Within DFT (PBE), the (010) surface of Ni2AuAg in C2/m (6.9 Å film) is found to have a work function of 4.64 eV.

A freestanding sheet of orthorhombic GeS in Pnma (4L) was studied in optB86b-vdW, where its ionization potential equals 5.04 eV. Experiment gives GeS (orthorhombic layered, Pnma) an ionisation energy of 5.74 eV (XPS).

Within DFT (PBE), BaTeO4 in I41/a (remark: doubtful: it includes the strain energy of another functional's geometry) is found to have an energy of formation of -1.54 eV per atom.

Within SevenNet-l3i5 (machine-learned potential), orthorhombic Y<sub>2</sub>HfZrO<sub>7</sub> (yttrium hafnium zirconium oxide) in Imma is found to have an energy of formation of -3.48 eV per atom.